* Zr$_3$Pd$_3$Zn$_2$Al (Amm2, no. 38), neutral Pd interstitial, supercell size: 27 atoms: r2SCAN meta-GGA largest host-atom relaxation distance 0.667 angstrom
* MnPtCuAl, (110) film, about 11 Å thick, with Ga for the outermost Al: HSE06 hybrid DFT density of states N(E) averaged over approximately E$_F$ ± 0.2 eV 0.323 states/eV per atom, DOS spin polarization near E$_F$ -14.90 %, largest local magnetic moment (spin contribution) 4.422 μ_B
* NbW$_3$Se$_7$Te (P3m1, no. 156), P substitutional on Se (site 4 of 7), 1 out of 21: r2SCAN+D3(BJ) substitutional energy 1.5 eV
* Ti5Mn4Co (P4/mmm), neutral Co vacancy, 40-atom cell, from the pure elements: r2SCAN meta-GGA (remark: doubtful) formation enthalpy 2.2 eV
* YSc$_5$Rh$_3$Pd$_3$ (Imm2, no. 44): r2SCAN meta-GGA mean interatomic distance between yttrium and its 8 nearest neighbouring atoms 2.905 angstrom
* InSiTe3 (P-31m): r2SCAN+rVV10 lattice constant a 7.084 angstrom, cell parameter along the c axis 7.226 angstrom, crystallographic density D$_x$ 5.559 g/cm3, mean NN distance 2.572 angstrom, mean interatomic distance between silicon and its 4 nearest neighbouring atoms 2.461 angstrom
* Pb$_5$Se$_2$Te$_3$(11$\bar{2}$0) surface (R$\bar{3}$m, no. 166), 4.5 Å thick layer: HSE06 hybrid DFT E$_{surf}$ 0.2 J/m2
* arsenopyrite-type FeAsSe: HSE06 hybrid DFT calculated E$_g$ 1.3 eV [observed: band gap = 0.6 eV (Arrhenius slope of resistivity)]